Calculated properties

At the PBEsol level, V2OF5 [C2] (-3.6% biaxial strain in the (001) plane) shows a volume of 12.2 Å³/atom.
According to MACE-MPA-0 (machine-learned potential), Co1 Fe4 Ni15 [#123] has a volume of 11.1 Å³/atom.
At the SevenNet-l3i5 (machine-learned potential) level, Al6 B1 P8 Sc1 [#156] shows a volume of 20.4 Å³/atom.
At the PBEsol level, Al1 Au1 Zr2 [#139] shows a volume of 18.7 Å³/atom.
According to r2SCAN, Cr1 Pt1 Rh6 [#123] has a volume of 13.8 Å³/atom.
According to r2SCAN, La2ZnPtO6 [C2/m] has a volume of 12.6 Å³/atom.
According to rVV10, C2H10N2O5 [P21212] has a volume of 8.1 Å³/atom. Experiment gives it a volume of 8.27 Å³/atom (diffraction).
According to PBEsol, Mo1 Ru2 W1 [#123] has a volume of 14.5 Å³/atom.
At the r2SCAN+D3(BJ) level, Re3 S2 Se2 Te2 [#156] shows a volume of 21.7 Å³/atom.
At the MACE-MPA-0 (machine-learned potential) level, B1 C1 Ga2 Nb4 [#149] shows a volume of 15.0 Å³/atom.
At the MACE-MPA-0 (machine-learned potential) level, Ni1 Rh2 Ru7 [#156] (ε_biax = -3% in the (0001) plane) shows a volume of 13.1 Å³/atom.
At the r2SCAN level, Bi2 Nb1 Si2 Zr1 [#99] shows a volume of 20.6 Å³/atom.
According to MS2, Ni1 Ta1 [#221] has a volume of 14.0 Å³/atom.
At the LDA level, Bi1 K1 Nb2 O6 [#121] shows a volume of 12.4 Å³/atom.
According to r2SCAN, C2 Sc2 Ti1 [#12] has a volume of 14.6 Å³/atom.
At the MACE-MPA-0 (machine-learned potential) level, Fe1 Ni1 Pt2 [#123] shows a volume of 13.8 Å³/atom.
At the PBEsol level, Bi1 In4 P2 Sb1 [#6] shows a volume of 30.5 Å³/atom.
According to PET-OMAD-S (machine-learned potential), Cs1 H4 Pt1 Rb1 [#119] (-1% [100] uniaxial strain) has a volume of 21.6 Å³/atom.
According to PET-OMat-S (machine-learned potential), Al7 Ni1 Rh2 Ru4 [#12] has a volume of 13.3 Å³/atom.
At the Stillinger-Weber (force field) level, Cd5 Hg1 S3 Se2 Te1 [#8] shows a volume of 27.2 Å³/atom.
According to PET-OMAD-S (machine-learned potential), Al2 In1 N6 Sc3 [#38] (-2.4% [010] uniaxial strain) has a volume of 10.4 Å³/atom.
At the PET-OMAD-S (machine-learned potential) level, Nb6C5N [P-31m] (-1% biaxial strain in the (0001) plane) shows a volume of 10.7 Å³/atom.
At the rev-vdW-DF2 level, Sc4 Sn1 Te7 [#164] shows a volume of 30.1 Å³/atom.
According to PET-MAD-S 1.6 (machine-learned potential), Ge2SnS2Te [P3m1] has a volume of 25.2 Å³/atom.
According to r2SCAN, Cu8 Sc1 Si8 U3 [#107] (ε_biax = +4.5% in the (001) plane) has a volume of 16.1 Å³/atom.
At the LDA level, hcp Y [P63/mmc] shows a volume of 29.9 Å³/atom. As measured, it has a volume of 33.79 Å³/atom (diffraction).
According to SevenNet-l3i5+D3(BJ) (machine-learned potential), As2 Ge1 Mg1 [#122] (ε_biax = +1.2% in the (100) plane) has a volume of 24.9 Å³/atom.
According to r2SCAN, InGa3Al4N8 [R3m] has a volume of 11.4 Å³/atom.
According to r2SCAN, CdNiOS [P4/nmm] has a volume of 15.4 Å³/atom.
According to EAM (force field), Al2 Co1 Cu4 [#166] (remark: doubtful: it relaxed to a cell whose proportions differ from the given one's by over 8%) has a volume of 13.1 Å³/atom.
At the rigid-ion Morse (force field) level, Ba2 O8 Sn1 Ti2 [#12] shows a volume of 15.5 Å³/atom.
At the PBEsol level, Al2 As3 Ga3 N2 [#8] shows a volume of 17.2 Å³/atom.